crystal  symmetry  case  functional  remark  result  lab value
hexagonal OsNBr  P-6m2  -  rVV10  -  density of states within about 0.2 eV of the Fermi level 0.858 states/eV per atom  -
orthorhombic IrFe<sub>2</sub>V<sub>3</sub>  Pmma  -  DFT (PBE)  -  volume 12.5 Å³ per atom  -
orthorhombic AlInCdO<sub>4</sub>  Imma  biaxial ε<sub>∥</sub> = -1.2%, (001) plane  DFT (PBE)  -  volume 12.4 Å³ per atom  -
monoclinic molybdenum diarsenide (MoAs<sub>2</sub>)  C2/m  +5.4% [001]/[010] shear strain  DFT (PBE)  -  density of states within about 0.2 eV of the Fermi level 0.343 states/eV per atom  -
orthorhombic Ge<sub>2</sub>CN<sub>4</sub>  Aea2  lattice fixed to that of Si<sub>2</sub>CN<sub>4</sub>  DFT (PBEsol)  -  mean distance to the nearest neighbour 1.562 Å  -
rock-salt PbSe  Fm-3m  -2% biaxial strain in the (001) plane  DFT (r2SCAN)  -  energy relative to the unstrained cell 11.48 meV/atom; mean in-plane stress, positive in tension -3.197 GPa  -
tetragonal GeTi<sub>2</sub>SnS<sub>6</sub>  P4/mmm  -  DFT (PBEsol)  -  energy of formation -0.57 eV per atom  -
orthorhombic Pd<sub>3</sub>Co<sub>3</sub>FeMn  Pmmm  -  r²SCAN+rVV10  -  density of states within about 0.2 eV of the Fermi level 0.634 states/eV per atom; spin polarisation near the Fermi level -55.88 %; largest spin moment on one atom 3.511 μB  -
cubic TiZrBa<sub>2</sub>O<sub>6</sub>  Fm-3m  -  hybrid DFT (HSE06)  -  computed band gap 3.82 eV  TiZrBa2O6 (alloy, Pm-3m): band gap 3.3 eV (diffuse reflectance)
monoclinic VTaO<sub>5</sub>  P2/m  -  DFT (r2SCAN)  doubtful: it includes the strain energy of another functional's geometry  energy of formation -2.70 eV per atom  -
trigonal HfSSe  P3m1  biaxial ε<sub>∥</sub> = +3%, (0001) plane  PBE+D3(BJ)  -  hole mass (harmonic mean over directions) 0.285 m_e; energy relative to the unstrained cell 18.53 meV/atom; mean in-plane stress, positive in tension 4.187 GPa  -
ZrGe3Si2N8  C2  +1.5% biaxial strain in the (001) plane  DFT (PBEsol)  -  longest distance from Zr to its first shell of neighbours 2.052 Å; strain normal to the (001) plane -0.872 %  -